Calculated properties

1. SiSSe (space group C2/m), boron dopant on a silicon site (B_Si), 1 in 12: rVV10 theoretical widest gap near the Fermi level 1.600 eV, theoretical gap between filled and empty levels 0.000 eV
2. BaTa2O6 (space group P-31m), ruthenium dopant on a tantalum site (Ru_Ta), 25% Ru: PBEsol (remark: doubtful) theoretical widest gap near the Fermi level 1.400 eV [lab value: undoped BaTa2O6 (orthorhombic): band gap = 4.1 eV]
3. KHBr2 (space group P6_3/mmc), neutral hydrogen vacancy defect (Vac_H), 32-atom cell: HSE06 theoretical widest gap near the Fermi level 3.026 eV, theoretical gap between filled and empty levels 2.025 eV, net spin moment of the cell 1 μB, largest spin moment on one atom 0.420 μB
4. Na3InP2 (space group P2_1/c): HSE06 theoretical widest gap near the Fermi level 1.428 eV, theoretical gap between filled and empty levels 1.428 eV [lab value: band gap = 1.37 eV (powder, UV-Vis reflectance)]